Simulation summary

According to PET-OMAD-S (machine-learned potential), ZnSe (space group #59) has a volume per atom of 24.4 Å³ per atom. Experiment gives ZnSe (F-43m) a volume of 22.55 Å³/atom (diffraction).
According to PBEsol, Co₅Pd₃ (space group #38) has a volume per atom of 12.1 Å³ per atom.
According to PBEsol, Hf₈Ni₆CuAu (space group #8) has a volume per atom of 16.3 Å³ per atom.
At the r2SCAN level, MnCoFe₆Pt₂Ni₆ (space group #8) shows a volume per atom of 12.1 Å³ per atom.
According to SevenNet-0 (machine-learned potential), BaCuCrTeS2 (space group P21/m) has a volume per atom of 24.0 Å³ per atom.
At the SevenNet-l3i5 (machine-learned potential) level, Hf₆NO (space group #148) shows a volume per atom of 17.4 Å³ per atom.
At the r2SCAN level, Hg₂Mg₂Zn₂SSe₅ (space group #8) shows a volume per atom of 25.5 Å³ per atom.
According to SevenNet-0 (machine-learned potential), Cu₂ZnSnSe₃Te (space group #8) has a volume per atom of 25.3 Å³ per atom.